Computed values

When Ti₂Y₂LiO₅S₂ (Immm, #71) is calculated with r2SCAN (remark: the magnetic order is undecided), the largest local moment is 0.26 Bohr magnetons, the magnetization is 0.05 T, the magnitude of the spin polarization at the Fermi level is 36 % and the lowest energy among non-FM spin configurations, referenced to FM is 0.0 meV per magnetic atom.
We ran r2SCAN on bismuth protactinium oxide (BiPa₂O₂) (I4/mmm, #139) and found that its largest local moment is 0.96 Bohr magnetons, its magnetization is 0.35 T, its magnitude of the spin polarization at the Fermi level is 100 % and its lowest energy among non-FM spin configurations, referenced to FM is 50 meV per magnetic atom.
When Tc2AlSi2 (I4/mmm) is calculated with r2SCAN, the largest local moment is 0.07 Bohr magnetons, the magnetization is 0.04 T and the magnitude of the spin polarization at the Fermi level is 11 %.
When sodium chromium iron arsenide (NaCrFeAs₂) (I-4m2, #119) is calculated with r2SCAN, the largest local moment is 3.07 Bohr magnetons, the magnetization is 0.00 T, the magnitude of the spin polarization at the Fermi level is 0.0 % and the lowest energy among non-FM spin configurations, referenced to FM is -133 meV per magnetic atom.
When lanthanum silicide (La₄Si₃) (I4/mmm, #139) is calculated with r2SCAN, the largest local moment is 0.06 Bohr magnetons, the magnetization is 0.04 T and the magnitude of the spin polarization at the Fermi level is 30 %.
When cesium chromium tin selenide (CsCrSnSe₄) (Pm, #6) is calculated with r2SCAN+rVV10, the largest local moment is 2.91 Bohr magnetons, the magnetization is 0.00 T and the lowest energy among non-FM spin configurations, referenced to FM is -22 meV per magnetic atom.
We ran r2SCAN+rVV10 on MnGeTe2 (I41/amd) and found that its largest local moment is 4.40 Bohr magnetons, its magnetization is 0.00 T and its lowest energy among non-FM spin configurations, referenced to FM is -50 meV per magnetic atom.
When TiO (Pm-3m) is calculated with r2SCAN+rVV10, the largest local moment is 0.22 Bohr magnetons, the magnetization is 0.21 T, the magnitude of the spin polarization at the Fermi level is 15 % and the lowest energy among non-FM spin configurations, referenced to FM is 7 meV per magnetic atom.
We ran r2SCAN on vanadium nickel phosphide (VNiP) (Pnma, #62) and found that its largest local moment is 1.28 Bohr magnetons, its magnetization is 0.00 T, its magnitude of the spin polarization at the Fermi level is 0.0 % and its lowest energy among non-FM spin configurations, referenced to FM is -39 meV per magnetic atom.
We ran r2SCAN+U on lithium nickel fluoride (LiNiF₂) (I4₁/amd, #141) and found that its largest local moment is 0.98 Bohr magnetons, its magnetization is 0.00 T and its lowest energy among non-FM spin configurations, referenced to FM is -10 meV per magnetic atom.
We ran r2SCAN on yttrium iron germanide (Y₃Fe₂Ge₃) (Cmcm, #63) and found that its largest local moment is 2.64 Bohr magnetons, its magnetization is 0.00 T, its magnitude of the spin polarization at the Fermi level is 0.0 % and its lowest energy among non-FM spin configurations, referenced to FM is -52.7 meV per magnetic atom.
When rubidium iron sulfide (RbFeS₂) (C2/c, #15) is calculated with r2SCAN+rVV10, the largest local moment is 3.24 Bohr magnetons and the magnetization is 0.00 T. Experiment gives it an ordered moment of 1.83 μB (for Fe, ordered moment quoted from Bronger and co-workers).